Computed values

GW (G0W0 from r2SCAN) gives GaInN₂ (I4̄2d) a calculated band gap Eg of 1.5 eV. In the lab, In0.5Ga0.5N (alloy, wurtzite, P63mc) shows a band gap of 1.75 eV (film, 295 K, optical absorption).

r2SCAN+rVV10 predicts that C₁₆H₁₄N₂O (P1̄) has an E(VB) − E(VB−1) of 0.00 eV.

r2SCAN+rVV10 predicts that C₅H₆N₁₀O (P1̄) has a bulk elastic modulus of 21 GPa.

DFT-HSE06 gives monoclinic double perovskite MnNiLu₂O₆ a max. abs. magnetic moment per Mn atom (within atomic spheres) of 2.70 μB and a max. abs. magnetic moment per Ni atom (within atomic spheres) of 1.68 μB.